LaZn7Al5 in #44; r2SCAN; mean atomic volume 16.8 Å³ per atom
Mg7Bi in #187; r2SCAN; mean atomic volume 23.4 Å³ per atom
Eu2O2(CO3) in #63; r2SCAN; mean atomic volume 12.9 Å³ per atom
germanium monosulfide in #87; r²SCAN+rVV10; mean atomic volume 24.6 Å³ per atom; vs lab value: GeS (Pnma): volume = 20.48 Å³/atom (diffraction)
Y3Sc2Mg in #123; r2SCAN; mean atomic volume 28.7 Å³ per atom
Cu2Sb-type dimanganese antimonide; r2SCAN; mean atomic volume 18.8 Å³ per atom; vs lab value: volume = 18.17 Å³/atom (diffraction)
PtSe2O5 in #15; r²SCAN+rVV10; mean atomic volume 14.4 Å³ per atom
Cu2Co3Mn3O16 in #8; r²SCAN+U; mean atomic volume 10.1 Å³ per atom
Tl3SbCl6 in P21/c; r²SCAN+rVV10; mean atomic volume 30.4 Å³ per atom
LiAgPtF6 in P-31c; r2SCAN; mean atomic volume 13.7 Å³ per atom
La4Rh2Sn in #9; r2SCAN; mean atomic volume 28.4 Å³ per atom
HfNiPd in #38; r2SCAN; mean atomic volume 15.3 Å³ per atom
Rb3CeY3Se8 in #166; r²SCAN+rVV10; mean atomic volume 32.1 Å³ per atom
Sc6NpO12 in R-3; r2SCAN; mean atomic volume 11.8 Å³ per atom
Mg4RhAg3 in #123; r2SCAN; mean atomic volume 17.1 Å³ per atom
Cs2La2ZrSe6 in #12; r²SCAN+rVV10; mean atomic volume 35.8 Å³ per atom
GdRhPt in #74; r2SCAN; mean atomic volume 18.3 Å³ per atom
Zr3Rh3Zn2 in #193; r2SCAN; mean atomic volume 17.1 Å³ per atom
Nb3MoMn8 in #1; r2SCAN; mean atomic volume 14.4 Å³ per atom
Sc3RuRh2Ga3 in #189; r2SCAN; mean atomic volume 16.5 Å³ per atom
nickel nitrate in #148; r²SCAN+U; mean atomic volume 10.9 Å³ per atom; vs lab value: Ni(NO3)2 (Pa-3): volume = 10.85 Å³/atom (diffraction)
Ba2Pt6InGa in #166; r2SCAN; mean atomic volume 23.1 Å³ per atom
BaCa14La in #123; r2SCAN; mean atomic volume 44.3 Å³ per atom
Ba3FeF9 in Pnma; r²SCAN+U; mean atomic volume 16.5 Å³ per atom